First-principles data

- AuPd2Sr4 in R-3m: PET-OMAD-S (machine-learned potential) average volume per atom 29.0 Å³ per atom
- CdZn2Y2 in P4/mbm, on the lattice of Y2Zn2In: r2SCAN+rVV10 calculated bandgap 0.00 eV
- HoKRb2F6 in I4/m: SevenNet-l3i5 (machine-learned potential) average volume per atom 20.6 Å³ per atom
- HgPt3Mg4 in P4/mmm: r2SCAN-L density of electronic states g(E) within roughly 0.2 eV on either side of the Fermi level 0.297 states/eV per atom
- InPd3 in Pm-3m: HSE calculated bandgap 0.00 eV
- Ba2ScBiO6 in Fm-3m: LAK average volume per atom 15.2 Å³ per atom
- ordered Al2CS0.5Se0.5 in I-4: optB88-vdW calculated min. direct gap 1.592 eV
- Cr3B4 in Immm: r²SCAN average volume per atom 7.9 Å³ per atom [experiment: volume = 8.20 Å³/atom (diffraction)]
- MgCo4Ga3 in P4/mmm: TM density of electronic states g(E) within roughly 0.2 eV on either side of the Fermi level 0.309 states/eV per atom
- full-Heusler GaCo2Zr in Fm-3m: r²SCAN average volume per atom 13.7 Å³ per atom
- TiZnCl6 in Fm-3m: PET-MAD-S 1.6 (machine-learned potential) bulk modulus 46 GPa
- SnPb3Se4 in C2/m: GGA-PBEsol average volume per atom 27.9 Å³ per atom
- Cu2Co3Ti2 in R3m: r²SCAN net magnetization 0.71 μ_B/atom
- Ga2Co2Yb in I4/mmm: r²SCAN (remark: doubtful) cell parameter a 4.018 Å, c lattice constant 9.826 Å
- ZnPbMgSe3 in P6_3mc, at 6 GPa: GGA-PBEsol calculated min. direct gap 1.227 eV
- chromium monocarbide in Fm-3m, -2% biaxial strain in the (001) plane: GGA-PBEsol average volume per atom 8.0 Å³ per atom
- Mo3TiSe5Te3 in Cm: rev-vdW-DF2 enthalpy of formation -0.56 eV atom⁻¹
- NbScPbBaO6 in R3: SOGGA electron band mass 0.81 m0
- Pd6MnZr in P4/mmm: MACE-MPA-0 (machine-learned potential) average volume per atom 16.0 Å³ per atom
- MnIrCoGe in F-43m: LDA net magnetization 1.24 μ_B/atom
- ordered Sr0.75Ca0.25NiO2 in Pm: r²SCAN density 5.521 g/cc, ⟨dNN⟩ 2.134 Å, cell parameter a 5.600 Å, b-axis lattice constant 3.307 Å, c lattice constant 10.81 Å, β (conventional cell) 90.15 °
- Ni2Fe5Mn in P4_2/mmc: SOGGA net magnetization 2.17 μ_B/atom
- Ta3Rh5 in Cmmm, +1.2% biaxial strain in the (010) plane: mBEEF calculated bandgap 0.00 eV
- SrO in P63/mmc, -1% biaxial strain in the (11-20) plane: TASK median photon energy of the optical transitions 10.77 eV
- Pt2Pd5 in C2/m: LDA density of electronic states g(E) within roughly 0.2 eV on either side of the Fermi level 2.029 states/eV per atom
- carbon tetrafluoride phase II, at 2 GPa: DD-r2SCANH calculated bandgap 17.33 eV
- Cd2InSn in P21/m: MACE-MPA-0 (machine-learned potential) θD from elastic constants 96.91 K
- Zr3NbSe6Te2 in P3m1: r2SCAN+D3(BJ) density 5.851 g/cc, ⟨dNN⟩ 2.712 Å, cell parameter a 3.688 Å, c lattice constant 26.40 Å, mean bond length between the Zr site and its 6 nearest neighbours 2.758 Å
- Ru3Cu5Ni4 in P3m1: MACE-MPA-0 (machine-learned potential) average volume per atom 12.3 Å³ per atom
- alpha-zinc phosphide: MACE-MPA-0 (machine-learned potential) average volume per atom 19.0 Å³ per atom [experiment: volume = 18.59 Å³/atom (diffraction)]
- MnNb5 in P4/mmm, +1% uniaxial strain along [100]: LDA density of electronic states g(E) within roughly 0.2 eV on either side of the Fermi level 0.969 states/eV per atom
- Zn2HgSe2Te in Cm: TPSSh calculated bandgap 1.12 eV